Simulation summary

compound & symmetry & system & functional & remark & result & observed \\
\hline
MoAs & I41md & (110) surface, 7.1 Å film & DFT-PBE & - & work function 4.37 eV & - \\
ordered Ta₁.₅Nb₁.₅Sn & No. 25 & - & DFT-PBE & - & volume 19.0 Å³ per atom & - \\
NbPS(001) surface & No. 71 & 18.0 Å thick film & DFT (LDA) & doubtful: it includes the strain energy of another functional's geometry & surface energy 1.56 J/m² & - \\
InGa₂SbBi₂ & No. 156 & Pb(Ga) (next to 4 Bi), site fraction 1/8 & DFT (LDA) & - & density of states within about 0.4 eV of the Fermi level 0.149 states/eV per atom & - \\
Sn₃GeSi₂ & No. 156 & V(Ge) (q = 0), vs. pure elements, 24 atoms/cell & DFT-PBE & doubtful & defect formation energy 1.61 eV & - \\
AgInSn & Cm & (010) surface, 4.3 Å film & PET-OMat-S (machine-learned potential) & - & surface energy 0.41 J/m² & - \\
MgHfTiO5 & C2/m & - & SevenNet-l3i5+D3(BJ) (machine-learned potential) & - & energy of formation -3.18 eV per atom & - \\
Rb₂PdC₂(11-20) surface & No. 164 & 5.3 Å thick film & HSE06@PBE & - & calculated band gap 1.56 eV & Rb2PdC2 (P-3m1): optical gap 2.77 eV (at the absorption edge's inflection point, at an unstated temperature, by diffuse reflectance, on a powder) \\
SrMgSe2 & P4/mmm & - & rev-vdW-DF2 & doubtful: the cell and its end members may not have kept one structure & energy of mixing from MgSe and SrSe in the Fm-3m structure 137.0 meV/atom & - \\
Ti₄Ta₂NbMoC₈ & No. 6 & - & DFT-r2SCAN & - & volume 10.6 Å³ per atom & - \\
HfTa3O8 & Pmmm & - & DFT (LDA) & doubtful: it includes the strain energy of another functional's geometry & energy of formation -3.34 eV per atom & - \\
NaScSTe(11-20) surface & No. 160 & 6.0 Å thick film & DFT-HSE06 & - & calculated band gap 1.91 eV & - \\